DFT results

TiGe3O8 (P2/m, #10) was studied in r2SCAN+rVV10, where its calculated minimum direct band gap equals 1.871 eV.
KC2O2 (C2/m, #12) (in the unit cell of RbC2O2) was studied in DD-PBE0, where its calculated minimum direct band gap equals 6.391 eV.
double perovskite La2MgGeO6 was studied in evGW@r2SCAN, where its calculated minimum direct band gap equals 8.539 eV.
B7NP6 (I-4m2) was studied in HSE06, where its calculated minimum direct band gap equals 1.247 eV and its hole effective mass mh* harmonically averaged over directions equals 0.309 m0.
tetragonal SrHfO3 (I4/mcm) (+1.5% biaxial strain in the (110) plane, other dimensions held) was studied in LC-ωPBE, where its calculated minimum direct band gap equals 11.12 eV. When SrHfO3 (Pnma) is measured, the band gap is 6.1 eV (film, spectroscopic ellipsometry).
Within HSE06, CuAu-ordered AlGaAs2 (P-4m2, #115) (biaxially strained by -1.5% in the (100) plane) is found to have a calculated minimum direct band gap of 1.861 eV.
Within optB88-vdW, Pb3SeTe2 (P-3m1, #164) is found to have a calculated minimum direct band gap of 0.600 eV.
Within WC, Na2Te (P4/nmm, #129) is found to have a calculated minimum direct band gap of 1.614 eV.
Sr2H4SeS3 (Cm, #8) (uniaxial strain ε = -3% along [001]) was studied in r2SCAN+rVV10, where its calculated minimum direct band gap equals 3.742 eV.
ZnLiFrTeSe (C2221, #20) was studied in HSE06, where its calculated minimum direct band gap equals 2.456 eV.
RbNaZn2P2 (P-3m1) was studied in PBEsol, where its calculated minimum direct band gap equals 0.878 eV.
Within HSE12, GaYN2 (I-42d, #122) is found to have a calculated minimum direct band gap of 3.965 eV.
InCuSSe (I212121, #24) was studied in r2SCAN, where its calculated minimum direct band gap equals 0.199 eV. In experiments on InCuSSe (I-42d), the band gap is 1.25 eV (powder, diffuse reflectance).
Within HSE06, BePb4SSe4 (R3m) is found to have a calculated minimum direct band gap of 1.817 eV and a hole effective mass mh* harmonically averaged over directions of 0.593 m0.
TlPbCsCl6 (P312, #149) was studied in HSE12, where its calculated minimum direct band gap equals 3.579 eV.
Within HSE06, Zn2BeS3 (Imm2, #44) is found to have a calculated minimum direct band gap of 4.045 eV.